DFT results

Ba2ZrSnO6 (space group I4/mmm), on the lattice of Pb2ZrSnO6; HSE06@PBE; calculated band gap 6.28 eV; vs experiment: unstrained BaZr0.5Sn0.5O3 (alloy, Pm-3m): band gap 4.2 eV (UV-vis diffuse reflectance at room temperature)
t-Se, +2% uniaxial strain along [0001], other dimensions held; HSE06@PBE; calculated band gap 0.84 eV; vs experiment: unstrained Se (P3121): band gap 1.8 eV (0 K)
monoclinic HfO2 (space group P21/c), -1.5% biaxial strain in the (001) plane; HSE06@PBE; calculated band gap 5.91 eV; vs experiment: unstrained HfO2 (monoclinic, P21/c): band gap 5.8 eV
SnPtS2Se2 (space group P3m1), +1.12% shear strain between [11-20] and [0001]; PBE+D3(BJ) (remark: doubtful: the gap is so narrow that the bands may be crossed or inverted); calculated band gap 0.02 eV
cubic Rb2SnI6, -1.2% biaxial strain in the (001) plane; DFT (PBE) (remark: doubtful: the gap is so narrow that the bands may be crossed or inverted); calculated band gap 0.05 eV
layered LiCoO2, +4.5% uniaxial strain along [0001], other dimensions held; GW (G₀W₀@PBEsol); calculated band gap 1.79 eV
Ba3SrTa2O9 (space group P6_3/mmc), -1.6% biaxial strain in the (10-10) plane; DFT (r2SCAN); calculated band gap 4.37 eV
TaNb5C6 (space group P-6m2), on the lattice of TaNb5N6; DFT (r2SCAN); calculated band gap 0.00 eV
CsCl-type RuGa, on the lattice of RuAl; DFT (PBE); calculated band gap 0.00 eV
Ga2SbAs (space group C2/m); revPBE; calculated band gap 0.00 eV; vs experiment: GaAs0.5Sb0.5 (alloy, F-43m): band gap 0.81 eV
alpha-Fe2O3, no spin; DFT-LDA; calculated band gap 0.00 eV; vs experiment: Fe2O3 (hematite, R-3c): band gap 2.1 eV (n-type)
Li4PbN2 (space group I4_1/amd); HSEsol (remark: doubtful: the step to a band edge, which was taken from another method's bands, may not hold here); calculated band gap 0.66 eV
SrSc2HfO6 (space group Pmc2_1); hybrid DFT (HSE06); calculated band gap 5.61 eV
NbWS2Se2, two-dimensional (2D) nanosheet, -1% uniaxial strain along a shortest lattice vector; GFN1-xTB (tight binding); calculated band gap 0.00 eV
Hg5ZnSSe5 (space group Pm); LAK; calculated band gap 0.00 eV
Zn2STe (space group R3m), -1.6% biaxial strain in the (0001) plane; DFT (PBEsol); calculated band gap 0.21 eV; vs experiment: unstrained ZnS0.5Te0.5 (alloy): band gap 2.36 eV
AgLiTaNbO6 (space group R3), on the lattice of NaLiTaNbO6; DFT-LDA; calculated band gap 2.41 eV
SrCaAl4Si4 (space group P2/m), -2% biaxial strain in the (001) plane; revTPSS; calculated band gap 0.00 eV
Cd3SSeTe (space group Imm2); PW91; calculated band gap 0.40 eV
Na3SbS4 (space group I-43m); HSE06@PBE; calculated band gap 3.06 eV
SiSn (space group Cm), +0.75% uniaxial strain along [010]; DFT-LDA; calculated band gap 0.00 eV
La2Cl3Br3 (space group P-6); DFT (PBEsol); calculated band gap 3.56 eV
GaBP2 (space group P-4m2); HSE06@PBE; calculated band gap 1.06 eV
YScO3 (space group R32); GW (G₀W₀@PBE); calculated band gap 6.36 eV; vs experiment: YScO3 (amorphous): band gap 6.0 eV (film)
GdY (space group R-3m); DFT (r2SCAN) (remark: not the ground state); calculated band gap 0.00 eV
In2AlAsSb2 (space group P3m1), at 6 GPa; PBE0; calculated band gap 1.03 eV
GeSe, two-dimensional (2D) nanosheet, +2.25% uniaxial strain along a shortest lattice vector, other dimensions held; HSE06@PBE; calculated band gap 1.34 eV
Ge8SSe7 (space group Cm), +0.8% biaxial strain in the (001) plane; HSE06@PBE; calculated band gap 1.40 eV
alpha-GaN; SCAN; calculated band gap 2.18 eV; vs experiment: band gap 3.39 eV (300 K)
ZrWMo2N4 (space group P-3m1), -1.5% biaxial strain in the (11-20) plane; DFT (PBEsol); calculated band gap 0.00 eV
KYTi2O6 (space group P4/mmm), on the lattice of KYHf2O6; DFT (PBE); calculated band gap 1.37 eV
VMo2N3 (space group R32); DFT (PBEsol); calculated band gap 0.00 eV